Calculated properties

Within r2SCAN meta-GGA, orthorhombic ordered Hf₀.₂₅Zr₀.₂₅Ti₀.₅O₂ (space group Pmmm, No. 47) is found to have an average distance d_avg from Hf to the 6 nearest atoms of 2.054 angstrom.
The (010) surface plane of orthorhombic Ga₂AlAsSb₂ (space group Imm2, No. 44) (t_film = 4.2 Å) was studied in DFT (PBEsol), where its ⟨d_NN⟩ equals 2.520 angstrom, its slab thickness between the outermost nuclei equals 2.867 angstrom and its minimum distance between any two atoms equals 2.404 angstrom.
A sheet of ZrNCl (space group R-3m) (1 layer) was studied in vdW-DF-cx, where its conduction band minimum below the vacuum level equals 4.9 eV.
Within r2SCAN meta-GGA, tetragonal MgMnGe (space group P4/nmm, No. 129) is found to have a density of electronic states g(E) within roughly 0.2 eV on either side of the Fermi level of 0.504 states/eV per atom, a spin polarization around the Fermi energy of -13.32 % and a max. atomic spin moment m_s of 2.770 μB. As measured, MgMnGe (P4/nmm) has an ordered moment of 3.3 μB (for Mn, give or take 0.1, if the moments lie in the basal plane, at 2 K, by neutron diffraction).
Within DFT (PBEsol), the (112̄0) surface plane of rhombohedral LaGaO₃ (space group R3̄c, No. 167) (t_film = 5.5 Å) is found to have a ⟨d_NN⟩ of 2.001 angstrom, a slab thickness between the outermost nuclei of 4.683 angstrom and a minimum distance between any two atoms of 1.865 angstrom.
YNbO4 (space group P21) was studied in DFT (PBE), where its bulk elastic modulus equals 134 GPa.
Within SCAN, trigonal MoW₅C₃Si₃ (space group P31m, No. 157) (remark: doubtful: it includes the strain energy of another functional's geometry) is found to have a formation energy per atom of 0.1 eV atom⁻¹.
triclinic HfPbGeSiO₈ (space group P1̄, No. 2) was studied in r2SCAN meta-GGA, where its V/N equals 11 Å³ per atom.
trigonal MnCoNi (space group P3m1, No. 156) was studied in DFT (PBEsol), where its calculated E_g equals 0.0 eV.
hexagonal Ta₂NbV₃N₆ (space group P6̄, No. 174) was studied in DFT (PBE) (remark: doubtful: it includes the strain energy of another functional's geometry), where its ΔE_mix vs. P6̄ TaVN₂ and P6̄ NbVN₂ equals -5.703 meV/atom.
Within DFT (PBE), orthorhombic RuIr₃O₈ (space group Cmmm, No. 65) is found to have a cell length a of 6.412 angstrom, a unit-cell parameter b of 6.413 angstrom and a c-axis lattice parameter of 6.349 angstrom.
The (100) surface plane of tetragonal In₅P₃Bi₂ (space group I4̄m2, No. 119) (t_film = 8.8 Å) was studied in DFT (PBEsol), where its calculated E_g equals 0.2 eV.
Within DFT (PBEsol), hexagonal WRh₃ (space group P6₃/mmc, No. 194) is found to have a density of electronic states g(E) within roughly 0.2 eV on either side of the Fermi level of 0.773 states/eV per atom.
An In atom occupying a Ge lattice site (4-fold site) in monoclinic BaZrAl₄Ge₄ (space group P2/m, No. 10) (12.5% In substitution) was studied in DFT (PBE), where its density of electronic states g(E) within roughly 0.4 eV on either side of the Fermi level equals 0.392 states/eV per atom.
Within DFT (PBEsol), the (001) surface plane of B20 FeSi (t_film = 4.5 Å) (remark: doubtful) is found to have an E_vac − E_VBM of 4.8 eV.
tetragonal PtCuAl₄ (space group I422, No. 97) was studied in DFT-LDA, where its density of electronic states g(E) within roughly 0.4 eV on either side of the Fermi level equals 0.356 states/eV per atom.
orthorhombic ordered Hf₀.₂₅Ti₀.₇₅O₂ (space group C222, No. 21) was studied in HSEsol, where its calculated widest DOS gap near the Fermi level E_F equals 3.686 eV and its calculated HOMO-LUMO energy gap ΔE_HL equals 3.686 eV.
The (001) surface plane of tetragonal WGe₂ (space group I4/mmm, No. 139) (t_film = 16.4 Å) was studied in DFT (PBEsol), where its electron work function equals 4.5 eV.
Within DFT (PBE), monoclinic Mg₂ZnO₃ (space group C2/m, No. 12) is found to have a formation energy per atom of -2.3 eV atom⁻¹.
Within DFT (PBEsol), the (0001) surface plane of trigonal Cu₂ZrP₂ (space group P3̄m1, No. 164) (t_film = 12.2 Å) is found to have a ⟨d_NN⟩ of 2.318 angstrom, a slab thickness between the outermost nuclei of 9.793 angstrom and a minimum distance between any two atoms of 2.191 angstrom.
The (001) surface plane of orthorhombic MgTiN₂ (space group Pnma, No. 62) (t_film = 10.7 Å) was studied in PBE+rVV10L, where its conduction band minimum below the vacuum level equals 2.9 eV.
Within DFT-LDA, the (001) surface of FeB-type MnB (space group Pnma) (8.2 Å film) is found to have a calculated E_g of 0.0 eV. Experiment gives bulk MnB (Pnma) a band gap of 0 eV (a metal, no gap).
Within DFT (PBEsol), the (100) surface plane of CaC2-type LuC₂ (t_film = 5.3 Å) is found to have a density of electronic states g(E) within roughly 0.2 eV on either side of the Fermi level of 0.313 states/eV per atom.
The (100) surface plane of monoclinic ordered Sc₀.₆Al₀.₄N (space group C2/m, No. 12) (t_film = 13.2 Å) was studied in DFT (PBEsol), where its specific surface energy equals 3.1 J m⁻².
cubic Li₈SO₃ (space group Pm3̄m, No. 221) was studied in HSE06+D3(BJ)-ATM, where its calculated E_g equals 4.7 eV.
Within PET-MAD-S 1.6 (machine-learned potential), the (112̄0) surface plane of trigonal PdTe₂ (space group P3̄m1, No. 164) (t_film = 10.1 Å) is found to have a specific surface energy of 0.6 J m⁻².
Within MACE-MPA-0 (machine-learned potential), a S atom occupying a N lattice site (site 3 of 8) in monoclinic ordered Ge₁.₅Si₁.₅N₄ (space group Pm, No. 6) (sublattice concentration 1/16) is found to have a ΔE_sub of 2.3 eV.
Within DFT (PBEsol), the (0001) surface plane of trigonal Ni₉Al₂Ge (space group P3̄m1, No. 164) (t_film = 6.1 Å) is found to have a specific surface energy of 2.3 J m⁻².
orthorhombic TiSiO₄ (space group Cmmm, No. 65) was studied in DFT-LDA (remark: without LO-TO splitting), where its ω_max(Γ) equals 872 1/cm.
tetragonal GdCuAs₂ (space group P4/nmm, No. 129) was studied in DFT (PBE), where its density of electronic states g(E) within roughly 0.2 eV on either side of the Fermi level equals 0.266 states/eV per atom and its max. atomic spin moment m_s equals 6.923 μB.
Within r2SCAN meta-GGA, the (10-10) surface of wurtzite InAs (space group P63mc) (11.2 Å film) is found to have a conduction band minimum below the vacuum level of 4.2 eV. Experimentally, InAs (F-43m) has an electron affinity of 4.9 eV (300 K).
Within DFT (PBE), YTi2Si2 (space group P-3m1) is found to have a net magnetic moment μ of 0.3 μB/atom.